crystal & space group & functional & remark & result & experiment \\
\hline
cubic cadmium selenide & F-43m, cubic & vdW-DF3-opt2 & - & cell length a 6.132 Å & a = 6.05 Å (β (cubic)) \\
CeVO4 (cerium orthovanadate) & I4_1/amd, tetragonal & rev-vdW-DF2 & - & cell length a 7.317 Å; cell length c 6.458 Å & a = 7.4, c = 6.497 Å (diffraction) \\
α-copper(I) azide & - & HSEsol & - & electronic part of the relative permittivity (ε_el) 3.80 & - \\
NiPS3 (nickel thiophosphate) & C2/m, monoclinic & vdW-DF3-opt2 & in its own antiferromagnetic order & net magnetic moment μ 0.0 μB/atom & - \\